Computed values

rhombohedral ordered Ga₀.₂Al₀.₈As (#160), +1% biaxial strain parallel to (11-20), zero out-of-plane strain
functional: LDA
computed band gap: 1.01 eV

zincblende CdS, under uniaxial strain of +3% in the [001] direction, other dimensions fixed
functional: PW91
energy relative to the unstrained cell: 4.708 meV/atom
uniaxial stress, positive in tension: 1.978 GPa

monoclinic GaTi₂SeS₂ (#5)
functional: PBEsol
lattice constant a: 7.487 Å
lattice constant b: 5.932 Å
lattice constant c: 4.643 Å
density: 5.262 g/cm³
mean distance to the nearest neighbour: 2.469 Å
β of the conventional cell: 109.2 °

Nb3MoS7Se (P3m1), +1% biaxial strain in the (0001) plane
functional: PBE+D3(BJ)
remark: doubtful
density of states within about 0.4 eV of the Fermi level: 0.540 states/eV per atom

monoclinic Pb₆OTe₅ (#12), biaxially strained by +2.4% in the (001) plane
functional: PBE
lattice constant a: 24.07 Å
lattice constant b: 4.664 Å
lattice constant c: 7.721 Å
density: 7.655 g/cm³
mean distance to the nearest neighbour: 2.922 Å
shortest distance from O to its first shell of neighbours: 2.231 Å

cubic SnTe₂O₆ (#205)
functional: B3LYP
computed band gap: 5.26 eV

orthorhombic ordered AgHgCl₁.₅Br₀.₅ (#25)
functional: r2SCAN+D4
density of states within about 0.2 eV of the Fermi level: 0.125 states/eV per atom

monoclinic GaSb₁₁ (#8)
functional: PET-MAD-S 1.6 (machine-learned potential)
volume: 30.2 Å³ per atom

hcp Ti
functional: PBE
lowest optical phonon at the zone centre (negative if imaginary): 132.4 cm⁻¹

CrWN2 (P63/mmc)
functional: PBE
remark: doubtful
volume: 9.4 Å³ per atom

HfWC2 (P4/mmm)
functional: MACE-MPA-0 (machine-learned potential)
elastic constant C44: 163.7 GPa
Poisson's ratio (Hill average): 0.258
longitudinal speed of sound in a polycrystal: 6.525 km/s
transverse speed of sound in a polycrystal: 3.725 km/s
elastic Debye temperature: 548.5 K

tetragonal Fe₂VTa (#123)
functional: PBEsol
magnetic moment: 0.10 μB per atom

trigonal ReV₃S₆Se₂ (#156)
functional: PBE+D3(BJ)
formation energy: -0.79 eV per atom

LiScO2 (P63/mmc)
functional: r2SCAN
remark: without LO-TO splitting
highest zone-center phonon: 933 cm⁻¹

trigonal YLaO₃ (#156)
functional: CHGNet 0.3.0+D3(BJ) (machine-learned potential)
volume: 15.0 Å³ per atom

monoclinic ordered PbS₀.₂₅Se₀.₂₅Te₀.₅ (#6)
functional: LDA
remark: doubtful: it includes the strain energy of another functional's geometry
formation energy: -0.40 eV per atom

trigonal WSiC₂ (#156)
functional: LAK
formation energy: 0.19 eV per atom

trigonal PdTe₂ (#164)
functional: r2SCAN
density of states within about 0.2 eV of the Fermi level: 0.460 states/eV per atom
mean Fermi velocity: 6.545 10⁵ m/s
melting point: 914.0 K
lab value: melting point = 740 °C (CdI2 type)

HfZrO4 (Cmmm), +1% uniaxial strain along [100]
functional: PET-MAD-S 1.6 (machine-learned potential)
volume: 12.8 Å³ per atom

rhombohedral ordered LiTa₀.₅Nb₀.₅O₃ (#146), ε_[0001] = -1.6%, uniaxial
functional: PBE
mean transverse strain: 0.432 %

ScIn2BN4 (P3m1)
functional: MACE-MPA-0 (machine-learned potential)
remark: without LO-TO splitting
highest zone-center phonon: 1035 cm⁻¹

monoclinic Pt₃Ti₅Si₈ (#6)
functional: r2SCAN
density of states within about 0.4 eV of the Fermi level: 0.478 states/eV per atom

cubic Sc₂ZnO₄ (#227)
functional: PBE
formation energy: -2.92 eV per atom

Bi₂MnSe₄, sheet
functional: PBE
largest spin moment on one atom: 4.288 μB

alpha-Sn (#227)
functional: PET-OMat-S (machine-learned potential)
volume: 36.8 Å³ per atom
lab value: volume = 34.19 Å³/atom (diffraction)

cubic Zn₂PtTi (#225)
functional: PBEsol
mean Fermi velocity: 2.111 10⁵ m/s

Bh PtCo (#187), at 2 GPa
functional: vdW-DF-C09
magnetic moment: 1.10 μB per atom
lab value: PtCo (CuAu type, P4/mmm) at ambient pressure: saturation moment per atom = 1 μB (0 K, ordered state)

rhombohedral AlInO₃ (#161)
functional: r2SCAN
electron effective mass: 0.30 electron masses

rutile ZnF2 (P42/mnm), -3% uniaxial strain along [001]
functional: LDA
volume: 11.1 Å³ per atom
lab value: unstrained ZnF2 (P42/mnm): volume = 11.55 Å³/atom (diffraction)

monoclinic ordered Cd₀.₅Hg₀.₅WO₄ (#3)
functional: PET-OMAD-S (machine-learned potential)
lowest optical phonon at the zone centre (negative if imaginary): 60.57 cm⁻¹

tetragonal Si₂CGe (#115)
functional: PBE
density of states within about 0.2 eV of the Fermi level: 0.202 states/eV per atom

trigonal ScGe₂SbTe₅ (#156), biaxially strained by -0.5% in the (0001) plane
functional: GLLB-SC
remark: doubtful: the k-points may have missed a band edge, or a crossing of bands
computed band gap: 0.71 eV